According to DFT-r2SCAN, In4 La1 Ni1 [Cmcm] has an atomic volume of 23.0 Å3/atom. When it is measured, the volume is 22.78 Å³/atom (diffraction).
According to DFT-r2SCAN, As1 P1 Sn1 Zn1 [I2₁2₁2₁] has an enthalpy of formation of -0.26 eV/atom.
According to Boltzmann equation in PET-MAD, on a structure that the potential relaxed and DFT didn't, kesterite Ag₂ZnSiSe₄ (temperature: 300, grain: 20) has an orientationally averaged lattice thermal conductivity κ_lat with grain-boundary scattering (d = 20 nm, T = 300 K, ML potential, BTE) of 0.407 W m-1 K-1.
According to DFT-r2SCAN, Cd2 Mn1 S3 [Cm] has an atomic volume of 24.1 Å3/atom.
At the AMSET (on r2SCAN's bands) level, Sr3SbBr3 [Pm-3m] shows an electron mobility in the photodiode of 15.5 cm2/V·s and a photodiode hole mobility μ_h of 21.6 cm2/V·s.
According to DFT-r2SCAN, Heusler ScPd₂In [Fm-3m] has an atomic volume of 17.4 Å3/atom.
According to a learned potential, quasi-harmonic to first order, on a structure that the potential relaxed and DFT didn't, Ba2MgIrO6 [Fm-3m] has a MLIP-predicted CLTE at T = 300 K, averaged over the three axes of 10.3 ×10⁻⁶ K⁻¹, a mean α_L (ML potential, 300–1000 K) of 11.7 ×10⁻⁶ K⁻¹, an average Grüneisen parameter at 300 K from a machine-learning potential of 1.63, a constant-volume temperature derivative of pressure at 300 K from a machine-learned force field of 4.15 MPa/K, an a-axis CTE at 300 K (MLIP) of 10.3 ×10⁻⁶ K⁻¹ and a MLIP-predicted axial thermal expansion coefficient α_b at 300 K of 10.3 ×10⁻⁶ K⁻¹.
According to r2SCANh, Cu1 K1 S1 [Pnma] has an enthalpy of formation of -0.91 eV/atom.
According to DFT-r2SCAN, Ti3GaN [Cmcm] has a room-temperature resistivity of 30.1 μΩ cm.
At the a thermal average over PBEsol's bands (fitted to HSE06's) level, Al3 N4 Sc1 [Cm] shows a HSE06 conductivity effective mass of electrons of 0.328 m0.
At the DFT-r2SCAN level, As2 Ni4 Zr1 [P4₂/mnm] (remark: the magnetic order is undecided) shows a total magnetic moment per atom of 0.08 μB/atom.
According to derived from AMSET without the carriers' screening of phonons (r2SCAN's bands fitted to HSE06's, with spin-orbit coupling), and from the phonons' Boltzmann equation (r2SCAN+rVV10), In1 K1 Te2 [I4/mcm] has a peak n-type ZT at 600 K with the lattice thermal conductivity scaled from 300 K of 0.35.
At the Meep, on r2SCAN with the gap of HSE06 level, Ba3 N4 O9 Si6 [P3] shows a flat-lens zone efficiency η under 365 nm illumination of 35.1 %.
At the DFT-r2SCAN level, Fe1 La1 Mn1 Si2 [P4/nmm] shows a bulk modulus K of 91 GPa.
At the DFT-HSE06 level, Ga1 In1 O5 Zn2 [P6₃/mmc] shows a total magnetic moment per atom of 0.00 μB/atom.
According to Boltzmann equation in r2SCAN+U, Nb1 O8 V3 [Cm] (remark: without scattering by spins) has a ratio of κ_ph along the most conductive direction to that along the least conductive (300 K, Boltzmann equation, r²SCAN+U) of 1.65, a lattice thermal conductivity along the least conductive direction at 300 K (BTE, r2SCAN+U) of 5.22 W m-1 K-1 and an isotropically averaged lattice contribution to the thermal conductivity at 300 K (DFT+U, r2SCAN functional) of 6.50 W m-1 K-1.